DFT results

Within r²SCAN+rVV10, SrPuCl4 in C2/c is found to have an enthalpy of formation of -2.6 eV atom⁻¹. Within r²SCAN, LaAgNb4O12 in Pmc21 is found to have a density ρ of 5.51 g/cm^3, an energy relative to competing phases of 33 meV per atom and a cohesive energy (E_coh) of 6.52 eV atom⁻¹. Within r²SCAN, CdAlSbTe in Pca2_1, #29 is found to have a net magnetic moment μ of 0.0 μB/atom. Within r²SCAN, ZrHg3 in Pm-3m, #221 is found to have a density ρ of 13.43 g/cm^3, an energy relative to competing phases of 7 meV per atom, a cohesive energy (E_coh) of 1.89 eV atom⁻¹ and an electronic DOS g(E_F) of 0.81 per eV per atom. Within r²SCAN+D4, Si2ON2 (disilicon dinitride oxide) in Cmc2_1, #36 is found to have a net magnetic moment μ of 0.0 μB/atom. Within r²SCAN, NaBBr4 in I-42m, #121 is found to have an enthalpy of formation of -1.0 eV atom⁻¹. Within r²SCAN, NbCuP2 in I-42d, #122 is found to have a mean atomic volume of 20 Å^3/atom. Within r²SCAN, MoPd4 in I4/m, #87 is found to have a mean atomic volume of 15 Å^3/atom. LiPaN2 in R-3m, #166 was studied in rev-vdW-DF2, where its density ρ equals 8.81 g/cm^3. Within DD-RSH-CAM with spin-orbit coupling, 2H epsilon-gallium selenide is found to have a computed DD-RSH-CAM minimum direct gap minus fundamental gap of 0.05 eV. Within r²SCAN, BaGe5 in Imma, #74 is found to have a mean atomic volume of 24 Å^3/atom. In the lab, it shows a volume of 23.24 Å³/atom (293 K, diffraction). Li3SrPb2 in P6/mmm, #191 was studied in GGA-PBEsol, where its density ρ equals 5.68 g/cm^3 and its electronic DOS g(E_F) equals 0.52 per eV per atom. Na6ZrO5 in I4mm, #107 was studied in r²SCAN, for one domain at 0 K, where its magnitude of d_33 along [001] equals 6.6 pC/N. IrZn in C2/m, #12 was studied in r²SCAN, where its net magnetic moment μ equals 0.0 μB/atom. ScZrRh5P2 in P4/mmm, #123 was studied in GGA-PBEsol, where its mean atomic volume equals 15 Å^3/atom. Within DD-RSH-CAM with spin-orbit coupling, Bi2O2S in Pnnm is found to have a computed DD-RSH-CAM minimum direct gap minus fundamental gap of 0.44 eV.